First-principles data

Ca3RhCu (P21/m); GGA-PBEsol; average volume per atom: 24 Å^3/atom
CuSiV2 (Ama2, orthorhombic); GGA-PBEsol; average volume per atom: 13 Å^3/atom
ordered Sn2.5Si1.5Pb (Imm2, orthorhombic); MACE-MPA-0 (machine-learned potential) (remark: doubtful: it relaxed to a cell whose proportions differ from the given one's by over 8%); average volume per atom: 32 Å^3/atom
Hf3PtS6Se2 (P3m1); r2SCAN+rVV10; average volume per atom: 23 Å^3/atom
BaSrRhH5 (Imm2), -1.2% uniaxial strain along [100]; HSE; average volume per atom: 15 Å^3/atom
CdO6Si2Sn (R-3, rhombohedral); r2SCAN+rVV10; average volume per atom: 12 Å^3/atom
Ni2AgCuSn4 (P-3m1); SevenNet-l3i5 (machine-learned potential); average volume per atom: 19 Å^3/atom
AlBa3GeSn2 (Imm2, orthorhombic), -4.5% strain applied along the [100] axis; r²SCAN; average volume per atom: 34 Å^3/atom
GeS2Sr (P4/mmm, tetragonal); GGA-PBEsol; average volume per atom: 23 Å^3/atom
AsPtTb (F-43m, cubic); SevenNet-0 (machine-learned potential); average volume per atom: 22 Å^3/atom
Ru4RhNi (P3m1); r²SCAN; average volume per atom: 13 Å^3/atom
Sr4Zn (I4/mmm, tetragonal); DFT-LDA; average volume per atom: 37 Å^3/atom
Ta2V3W (R-3m, rhombohedral), under biaxial strain of -1% in the (11-20) plane; HSE; average volume per atom: 15 Å^3/atom
Ta4Ru2NiAl9 (P4mm); GGA-PBEsol; average volume per atom: 15 Å^3/atom
CoCu16Ru (C2/m, monoclinic); MACE-MPA-0 (machine-learned potential); average volume per atom: 12 Å^3/atom
FeLaPdSb2 (P4/nmm, tetragonal); r²SCAN; average volume per atom: 21 Å^3/atom
inverse perovskite AlCYb3; GGA-PBEsol (remark: doubtful: two programs disagree under PBEsol); average volume per atom: 24 Å^3/atom
MgZn4SSe4 (R3m); r²SCAN; average volume per atom: 23 Å^3/atom
NW (P63mc, hexagonal); GGA-PBEsol; average volume per atom: 10 Å^3/atom [experiment: NW (P-6m2): volume 10.23 Å³/atom (diffraction)]
ClO6RhSr (P312, trigonal); GGA-PBEsol (remark: doubtful: two programs disagree under PBEsol); average volume per atom: 13 Å^3/atom
Pd3Pt2Ni3 (R3m); r²SCAN; average volume per atom: 14 Å^3/atom
NpS2 (P4/nmm, tetragonal); r²SCAN; average volume per atom: 21 Å^3/atom
ordered Cd0.5Hg0.5S (Cm, monoclinic); HSE; average volume per atom: 26 Å^3/atom
Al4AsGaSb4 (Cm, monoclinic); GGA-PBEsol; average volume per atom: 28 Å^3/atom